Calculated properties

Within optPBE-vdW, rhombohedral BeCd₆S₇ (space group R3) is found to have a cell volume per atom of 24 Å³/atom.

triclinic C₁₂H₁₂Br₂Cl₂CuN₂ (space group P1̄) (-1.5% biaxial strain in the (001) plane) was studied in HSE06+D3, where its distance from H to its farthest first-shell neighbor equals 1.093 Å.

Within BLYP, MgAg2GeSe4 (space group P1) (remark: doubtful: it includes the strain energy of another functional's geometry) is found to have a relative energy vs. I4̄ ordering of 18.82 meV per atom.

Within PBEsol, orthorhombic Fe₂Ni₅Pd₅ (space group Pmmm) (Pmmm order with 33% unlike pairs) is found to have a density of states N(E) averaged over approximately EF ± 0.4 eV of 1.037 states/eV per atom, a spin polarisation in the vicinity of the Fermi level of -48.78 %, a maximum local spin moment of 3.208 Bohr magnetons and an energy difference ΔE with respect to the Pmmm arrangement having 67% dissimilar-atom pairs of 3.847 meV per atom.

Co3CuNi4 (space group P2/m) was studied in HSE06, where its density of states N(E) averaged over approximately EF ± 0.2 eV equals 0.255 states/eV per atom, its spin polarisation in the vicinity of the Fermi level equals -15.83 % and its maximum local spin moment equals 2.150 Bohr magnetons.

monoclinic Mg₂O₄Si (space group C2/m) was studied in LDA, where its calculated bandgap energy equals 4.3 eV. When Mg2O4Si (forsterite, Pnma) is measured, the band gap is 8.8 eV.

Within MACE-MPA-0 (machine-learned potential), tetragonal Hf₄MoPb₂W (space group P4/mmm) (+1% biaxial strain in the (100) plane) is found to have a cell volume per atom of 21 Å³/atom.

Within HSE06, La₂O₇Zr₂ pyrochlore (-1.2% biaxial strain in the (111) plane) is found to have a cell volume per atom of 14 Å³/atom. Experimentally, unstrained La2O7Zr2 (Fd-3m) has a volume of 14.35 Å³/atom (diffraction).

Within PBEsol+SOC, USn (space group P63/mmc) is found to have a magnetic moment of 1.2 Bohr magnetons per atom.

Within PBEsol, double perovskite Cl₆Cs₂NaSm is found to have a magnetic moment of 0.5 Bohr magnetons per atom.

Within LDA, hexagonal Al₃AuGe₂In₃ (space group P6̄2m) (+2.4% biaxial strain in the (10-10) plane) is found to have a density of states N(E) averaged over approximately EF ± 0.2 eV of 0.405 states/eV per atom.

monoclinic In₂MgSe₂Te₂ (space group C2) (-2.4% biaxial strain in the (001) plane) was studied in r²SCAN, where its direction-averaged hole mass mh (harmonic mean) equals 0.295 mₑ, its strain energy per atom equals 7.697 meV per atom and its average in-plane normal stress (+ tensile, − compressive) equals -1.598 GPa.

L12 AuTi₃ was studied in EAM (force field), where its cell volume per atom equals 18 Å³/atom. In the lab, it shows a volume of 17.83 Å³/atom (diffraction).

TlCoCl3 (space group P63/mmc) (spins up-down-up-down) was studied in HSE06, where its maximum local spin moment equals 2.618 Bohr magnetons.

orthorhombic Mo₃Ta (space group Immm) (-2% uniaxial strain along [001]) was studied in r²SCAN, where its calculated bandgap energy equals 0.0 eV.

rhombohedral Ag₃AsK₃Sb (space group R3m) (at 3 GPa) was studied in GW (G0W0@HSE06), where its threshold energy for strong absorption (10 per micrometer) equals 2.282 eV, its reflectivity R(λ = 589 nm) equals 31.44 %, its 589 nm refractive index equals 3.515, its extinction coefficient k at 589 nm equals 0.349, its 193 nm refractive index equals 1.154 and its extinction coefficient k at 193 nm equals 1.555.